Ge<sub>5</sub>C<sub>7</sub> (Cm), under 4 GPa pressure / LDA / calculated band gap: 0.00 eV
Ba<sub>2</sub>ZrTiO<sub>6</sub> (P4/mmm) / PBEsol / calculated smallest direct gap: 2.405 eV
YVSe4 (P-6m2) / PBE+D3(BJ) / density: 5.527 g/cm³ / mean distance to the nearest neighbour: 2.675 Å / lattice constant a: 3.518 Å / lattice constant c: 12.78 Å / mean distance from the Y site to its 6 nearest neighbours: 2.804 Å
GeO2 (C2) / PBE / volume: 20.1 Å³ per atom [experimental value: GeO2 (P42/mnm): volume = 9.26 Å³/atom (diffraction)]
tetragonal ordered In$_{0.25}$Ga$_{0.25}$Al$_{0.5}$N (P$\bar{4}$m2) / LDA / lowest optical phonon at the zone centre (negative if imaginary): 119.7 cm⁻¹
MgZnSn<sub>2</sub>H<sub>6</sub> (Amm2) / PW91 (remark: doubtful: it includes the strain energy of another functional's geometry) / formation energy: 0.25 eV per atom
Zr<sub>10</sub>CrSb<sub>5</sub> (I422), under uniaxial strain of -1% in the [110] direction / PBEsol / volume: 20.9 Å³ per atom
YScAlN3 (P3m1) / PBE / volume: 11.6 Å³ per atom
Pt<sub>5</sub>Te<sub>4</sub> (P2<sub>1</sub>/c) / AM05 (remark: doubtful: it includes the strain energy of another functional's geometry) / formation energy: -0.22 eV per atom
YNbO<sub>4</sub> (Cmmm), under 12 GPa pressure / LAK / calculated band gap: 2.87 eV [experimental value: YNbO4 (C2/c) at ambient pressure: band gap = 4.1 eV (powder, absorption edge and luminescence excitation)]
BaPbZr2O6 (P4/mmm) / PBE / calculated smallest direct gap: 3.541 eV
Cs2PdI6 (No. 139) / PBE (remark: without LO-TO splitting) / highest zone-center phonon frequency: 200 cm⁻¹
calcite-type InBO<sub>3</sub> (R-3c) / WC / calculated band gap: 2.85 eV [experimental value: band gap = 5.4 eV (powder)]
4H-SiC, relaxed from P63mc polymorph 1 / SevenNet-0+D3(BJ) (machine-learned potential) / volume: 10.3 Å³ per atom [experimental value: SiC (R3m): volume = 10.34 Å³/atom (diffraction)]
WMoS<sub>4</sub>, isolated sheet, ε<sub>biax</sub> = -1% in plane / PBEsol / ionization potential: 5.83 eV
MoZrN2 (P4/mmm), on the lattice of HfZrN2 / SCAN / density of states within about 0.2 eV of the Fermi level: 0.709 states/eV per atom / mean Fermi velocity: 4.589 10⁵ m/s